DFT results

Task: estimate the DFT (r2SCAN) result for Al5RhY in No. 123 (remark: doubtful).
Answer: density of states within about 0.4 eV of the Fermi level 0.228 states/eV per atom

Task: estimate the TM result for a neutral Al vacancy (next to 8 Al and 4 Cu) in CuAl7 in P1 (32-atom cell, Al-rich) (remark: doubtful: it includes the strain energy of another functional's geometry).
Answer: formation energy 0.96 eV

Task: estimate the DFT (r2SCAN) result for a (110) slab of ordered Cd0.75Hg0.25O in No. 31 (9.6-Å-thick slab).
Answer: mean distance to the nearest neighbour 2.122 Å, distance between the film's outermost nuclei 8.919 Å and shortest distance between two atoms 2.005 Å

Task: estimate the DFT-PBEsol result for Nb2TiGe6 in No. 21.
Answer: lowest optical phonon at the zone centre (negative if imaginary) 97.87 cm⁻¹

Task: estimate the DFT (r2SCAN) result for the point defect Li_Cu in Cu2Pt3 in No. 164 (substituted fraction x = 1/14).
Answer: substitution energy -0.96 eV

Q: What does DFT-PBEsol give for a (11-20) slab of WHfSi2C4 in No. 156 (4.8-Å-thick slab)?
A: The surface energy is 1.91 J/m2.

Q: What does r2SCAN+SOC give for SnTi2 in No. 139?
A: The volume is 18.2 Å³/atom.
In the lab, SnTi2 (P63/mmc) shows a volume of 17.81 Å³/atom (diffraction).

Q: What does DFT (r2SCAN) give for the point defect S_O in LaBaO in No. 129 (substituted fraction x = 1/8)?
A: The lattice constant a is 4.315 Å, the lattice constant c is 13.51 Å, the mean distance from the doped site to its 4 nearest neighbours is 2.671 Å and the change in volume per atom is 3.861 %.

Q: What does DFT-PBEsol give for Sn2Ca in No. 166?
A: The density of states within about 0.4 eV of the Fermi level is 0.228 states/eV per atom, the shear modulus (Hill average) is 22.04 GPa, the Young's modulus (Hill average) is 55.95 GPa, the elastic constant C11 is 73.12 GPa, the elastic constant C12 is 29.69 GPa and the elastic constant C13 is 27.87 GPa.

Task: estimate the hybrid DFT (HSE06) result for a (11-20) slab of Ca4N2ClI in No. 166 (3.7-Å-thick slab).
Answer: theoretical band gap 1.94 eV

Q: What does hybrid DFT (HSE06) give for Ni2YSiP in No. 107?
A: The theoretical band gap is 0.00 eV.

Q: What does DFT (LDA) give for a (11-20) slab of Zn2HgS2Se in No. 156 (7.9-Å-thick slab)?
A: The ionization energy is 6.05 eV.